Calculated properties

ZrSiO4 in I-4m2 by DFT-PBEsol -> volume 11.4 Å³/atom; vs lab value: ZrSiO4 (I41/amd): volume = 10.93 Å³/atom (diffraction)
Ag3PbP7 in P21/m by PET-OMat-S (machine-learned potential) -> volume 22.0 Å³/atom
CdHgSe2 in R3m, -3% biaxial strain in the (0001) plane by DFT-PBEsol -> volume 27.6 Å³/atom
Zr3SnO8 in Pm-3m by r2SCAN+D3(BJ) -> volume 10.9 Å³/atom
NbSTe in P-6m2 by optB86b-vdW -> volume 22.5 Å³/atom
ordered Hf0.25Ti0.75O2 in Cmmm by DFT-PBEsol -> volume 10.8 Å³/atom
ordered PtPdGe0.5Si0.5 in Cm, -1.2% uniaxial strain along [010] by DFT (r2SCAN) -> volume 15.9 Å³/atom
W3ReS5Se3 in P3m1 by r2SCAN+D3(BJ)-ATM -> volume 19.2 Å³/atom
Ba2TiSnO6 in P4/mmm, -1.5% biaxial strain in the (110) plane by DFT-PBEsol -> volume 13.1 Å³/atom
GeSi5N8 in Pm, +1.6% biaxial strain in the (001) plane by DFT-PBEsol -> volume 11.0 Å³/atom
R8 Ge, -1.5% biaxial strain in the (11-20) plane by DFT-PBEsol -> volume 20.2 Å³/atom; vs lab value: unstrained Ge (Fd-3m): volume = 22.64 Å³/atom (298 K, diffraction)
Ba2MnFeO6 in P4/mmm by SevenNet-0 (machine-learned potential) -> volume 13.1 Å³/atom